Calculated properties

compound, space group, case, method, remark, result, measured
ordered Ga0.5Al1.5NP, Cmm2, -, GGA-PBEsol, without LO-TO splitting, top optical phonon 554 cm-1, -
RuFeP4, P2/m, -, LDA, -, computed band gap 0.2 eV, -
SrNbNO2, I4cm, -1% uniaxial strain along [110], HSE, -, volume 13 Å³/atom, -
ordered LiGaSe1.5Te0.5, C2, -, PET-OMat-S (machine-learned potential), -, lowest optical phonon at the zone centre (negative if imaginary) 62.99 cm⁻¹, -
W2AlSb3, P-4m2, -, r²SCAN, -, computed band gap 0.0 eV, -
WRu3O8, Immm, -, HSE12s+SOC, doubtful, computed smallest direct gap 0.640 eV, -
Mg3VO4, Cmmm, -, HSE, not the ground state, net moment 0.4 μB/atom, -
InAl2AsSb2, P3m1, -, HSE, -, volume 29 Å³/atom, -
Y2NBi, P4/nmm, +2% biaxial strain in the (110) plane, PET-OMAD-S (machine-learned potential), without LO-TO splitting, top optical phonon 492 cm-1, -
TlCu3SeS, C2/m, -, LDA, -, volume 17 Å³/atom, -
Ba2HFI2, P-4m2, -, LDA, -, mean electronic relative permittivity 4.223; long-wavelength refractive index (mean over directions) 2.055; birefringence (extraordinary less ordinary index) -0.007, -
NaAg2BiBr3Cl3, P1, -, r²SCAN, -, energy of formation -1.1 eV/atom, -
Ti6CN5, R32, -, PET-OMat-S (machine-learned potential), -, shear modulus (Hill average) 143.6 GPa; Young's modulus (Hill average) 360.6 GPa; elastic constant C11 477.4 GPa; elastic constant C12 105.4 GPa; elastic constant C13 97.13 GPa; elastic constant C33 685.0 GPa, -
WNi3, R-3m, -, HSE12s, -, computed band gap 0.0 eV, -
ScCu2, P6/mmm, -, r²SCAN, -, density 6.190 g/cm³; mean distance to the nearest neighbour 2.561 Å; lattice constant a 4.181 Å; lattice constant c 3.049 Å; mean distance from the Cu site to its 3 nearest neighbours 2.414 Å, -
ruthenium tetraphosphide (RuP4), P21/c, on the lattice of CdP4, GGA-PBEsol, -, mean distance to the nearest neighbour 2.373 Å; mean distance from the Ru site to its 6 nearest neighbours 2.637 Å, -
TaPO, P21/c, -, LDA, doubtful: it includes the strain energy of another functional's geometry, energy of formation -1.6 eV/atom, -
α-Bi2SeO5, Aem2, +0.8% biaxial strain in the (100) plane, RS-DDH, -, computed band gap 4.5 eV, -
NaAg2BiBrCl5, P1, -, HSE, -, computed band gap 3.9 eV, -
Pt8NiAu, P4/m, -, SCAN, doubtful, net moment 0.2 μB/atom, -
SnCd4Se5, I-4, -, B3LYP, -, computed band gap 2.2 eV, -
Nb2Cu, P4/nmm, -, r²SCAN, -, phonon-limited resistivity at 300 K 26 μΩ cm, -
ScTeH, P-6m2, -, PBE0, -, bulk modulus 83 GPa, -
ordered Hg0.4Cd0.6S, R3m, -, r²SCAN, -, lowest optical phonon at the zone centre (negative if imaginary) 19.81 cm⁻¹, -
Cs2YbCl4, I4/mmm, at 4.5 GPa, HSE06+BSE, "doubtful: the pseudopotential, basis or grid may have caused an error", binding energy of the lowest direct exciton 0.922 eV, -
RhPdZnAl, P4mm, "+3% uniaxial strain along [110], other dimensions held", r²SCAN, -, "density of states within about 0.2 eV of the Fermi level 0.283 states/eV per atom; mean Fermi velocity 6.407 10⁵ m/s; energy relative to the unstrained cell 11.24 meV/atom; uniaxial stress, positive in tension 8.395 GPa", -
Zr4C3O, Cmmm, on the lattice of Ti4C3O, r²SCAN, -, electron-phonon coupling constant λ 0.344; electrons' mean free path at 300 K 16.59 nm, -
Sr5Bi2O2, P4/mmm, -, MACE-MPA-0 (machine-learned potential), -, elastic constant C44 26.42 GPa; Poisson's ratio (Hill average) 0.261; longitudinal speed of sound in a polycrystal 3.686 km/s; transverse speed of sound in a polycrystal 2.096 km/s; elastic Debye temperature 224.8 K, -
gallium sesquisulfide (Ga2S3), R-3c, -, r²SCAN, without LO-TO splitting, top optical phonon 370 cm-1, "Ga2S3 (Cc): highest zone-centre phonon = 407 cm⁻¹ (powder, Raman scattering)"
TaAlCu4, F-43m, -, r2SCAN+rVV10, -, density of states within about 0.2 eV of the Fermi level 0.838 states/eV per atom, -
Sr2BaGa, P4mm, -, HSE, -, volume 45 Å³/atom, -
ordered AgBSe0.5Te1.5, C2, -, GGA-PBEsol, -, volume 22 Å³/atom, -